Simulation summary

[HSE06+D3(BJ)] zirconium vanadium selenide Zr2VSe6 in R-3: maximum spin magnetic moment on a single atom = 1.190 Bohr magnetons
[HSE06] Pd5Se in C2/m, (100) surface, 7.7 Å film: electronic DOS in a window of about ±0.2 eV centered on the Fermi energy = 0.541 states/eV per atom
[r2SCAN] intermetallic YCoAl5 in P4/mmm, Cd-for-Al substitution (12-fold site), 1 in 20: cell length a = 4.197 Å, unit cell dimension c = 6.848 Å, mean distance between the dopant and its 12 nearest neighbours = 3.018 Å, ΔV/V (per-atom volumes) = 0.983 %
[LDA] IrNi7GeSi7 in Pm, Au-for-Ni substitution (site 7 of 7), 1 in 14: electronic DOS in a window of about ±0.4 eV centered on the Fermi energy = 0.289 states/eV per atom
[r²SCAN+rVV10] magnesium iodide in R-3m: volume = 34.4 Å3/atom; vs measured: MgI2 (P-3m1): volume 34.18 Å³/atom (150 K, diffraction)
[rev-vdW-DF2] intermetallic Ir2Rh, (001)-cut slab, about 11 Å thick, with Au for the outermost Rh: electronic DOS in a window of about ±0.2 eV centered on the Fermi energy = 1.215 states/eV per atom
[PBEsol] potassium silver indium chloride KAgInCl6 in C2, (100) surface, 3.5 Å film: electron work function = 6.10 eV
[TASK] EuHgGeSe4 in Ama2: maximum spin magnetic moment on a single atom = 6.545 Bohr magnetons
[r2SCAN] K3CaHP2O8 in C2/m, N-for-P substitution, 1 in 8: calculated largest energy gap near the Fermi level = 5.266 eV, calculated E_LUMO − E_HOMO = 5.266 eV
[LDA] Ti4SnN2O in P-6m2, (11-20) surface, 6.1 Å film (remark: doubtful: it includes the strain energy of another functional's geometry): surface energy per unit area = 2.27 J/m2
[r2SCAN] D03 triiron aluminide, Ni-for-Al substitution, 1 in 8: electronic DOS in a window of about ±0.4 eV centered on the Fermi energy = 0.741 states/eV per atom, degree of spin polarisation around EF = -54.62 %, total magnetization of the cell = 61.9 Bohr magnetons, maximum spin magnetic moment on a single atom = 2.815 Bohr magnetons
[PBEsol] intermetallic Sc5Ru4In in P4/mmm, (101) surface, 9.4 Å film: surface energy per unit area = 2.17 J/m2